First-principles data

YRh2Si2 in I4/mmm, tetragonal, at 2 GPa
functional: revTPSS
DOS near EF (about ±0.2 eV): 0.401 states/eV per atom

CrN in P-6m2
functional: DFT (PBE)
mean atomic volume: 8.1 Å3/atom
experimental value: CrN (Fm-3m): volume = 8.92 Å³/atom (diffraction)

WMoSSe3 in P3m1, trigonal
functional: rVV10
formation energy: -0.61 eV atom⁻¹

Hf2ZrAl in Pmm2, orthorhombic, +0.8% biaxial strain in the (010) plane
functional: DFT (PBE)
mean atomic volume: 21.4 Å3/atom

Al2NP in P3m1, trigonal
functional: r2SCAN meta-GGA
mean atomic volume: 14.9 Å3/atom

Ga3Se2S, sheet
functional: PBE0@PBE
remark: doubtful
electron affinity (EA): 3.02 eV

Ti2TaNbSi8 in Pm
functional: DFT (PBEsol)
DOS near EF (about ±0.4 eV): 0.402 states/eV per atom

CuMg in Pm-3m, cubic, +2.25% shear strain between [001] and [110]
functional: PET-OMat-S (machine-learned potential)
remark: without LO-TO splitting
highest optical phonon frequency at Γ: 246 cm⁻¹

RuAuAg2 in Pmm2
functional: DFT (PBEsol)
DOS near EF (about ±0.2 eV): 0.723 states/eV per atom
mean Fermi speed: 3.540 10⁵ m/s

TiN in Fm-3m, cubic, on the lattice of ZrN
functional: MACE-MPA-0 (machine-learned potential)
remark: without LO-TO splitting
highest optical phonon frequency at Γ: 178 cm⁻¹

HfSn3S8 in Pmmm
functional: DFT (PBEsol)
formation energy: -0.42 eV atom⁻¹

Al2AsSb in P3m1, trigonal, +4.5% uniaxial strain along [1-100]
functional: DFT (PBE)
lowest Γ-point phonon frequency excluding acoustic modes (imaginary reported as negative): 52.42 cm⁻¹